When YNbO4 (space group P-4m2) is calculated with HSE06+D3(BJ), the calculated minimum vertical band gap is 3.506 eV. Measurements on YNbO4 (monoclinic fergusonite, C2/c) find a band gap of 4.55 eV (powder, UV-vis diffuse reflectance).